Formula  Symmetry  Functional  Volume [Å³/atom]  experiment
MgS₂C₂O₆F₆  No. 148  rVV10  13  -
TiVO₄  No. 51  r²SCAN  11  -
Nb₂Au  No. 129  r²SCAN  18  -
Pd₃InSn  No. 12  r2SCAN+rVV10  17  -
Np4As3P  Im-3m  r²SCAN  22  -
La₂Ag₃Ni  No. 25  MACE-MPA-0 (machine-learned potential)  24  -
MoP  No. 62  optPBE-vdW  15  MoP (P-6m2): volume = 14.35 Å³/atom (diffraction)
CsAuF₆  No. 148  PET-MAD-S 1.6+D3(BJ) (machine-learned potential)  17  -
La2TeS2  Fddd  GGA-PBEsol  34  -
Mg3Te2Se  Immm  vdW-DF-cx  25  -
Cs₂SnCl₂At₂  No. 139  r²SCAN  44  -
Ti3Co3Ni2Al2  C2/m  PET-OMat-S (machine-learned potential)  13  -
K₂CaBr₄  No. 12  r2SCAN+D3(BJ)-ATM  33  -
Hf₂ZrN₂  No. 160  GGA-PBEsol  14  -
Ni2Co4PdPt  Pm  EAM (force field)  12  -
FrRbO4  C2/m  r²SCAN  22  -
Ti₂FeIn  No. 123  SevenNet-0 (machine-learned potential)  16  -
HfZr₃CN₂  No. 5  r²SCAN  14  -
Rh₂AlGa  No. 4  GGA-PBEsol  14  -
AlGaSe₃  No. 9  GGA-PBEsol  27  -
Sc₅SnSe₄  No. 87  PET-OMAD-S (machine-learned potential)  21  -
Pd₅Ag₇  No. 12  EAM (force field)  16  -
Rb₂InBr₅  No. 123  r²SCAN  39  -
Cs₃AlGa₂Bi₃H₃  No. 146  GGA-PBEsol  29  -
InGa₃Se₄  No. 221  HSE06  22  -
Cr₂CO  No. 63  SevenNet-l3i5 (machine-learned potential)  10  -
CsRbLi₂Cd₂Te₄  No. 21  GGA-PBEsol  32  -
Ga₂Te₄Se  No. 12  r2SCAN+D4  31  -
Sr₈Bi₃SbO₂  No. 38  r²SCAN  32  -
Sr4Au4BiSb  P4/m  GGA-PBEsol  27  -
KNa₂GaH₆  No. 225  SG4  14  -
Cs2PtTe2  C2/m  BLYP  43  -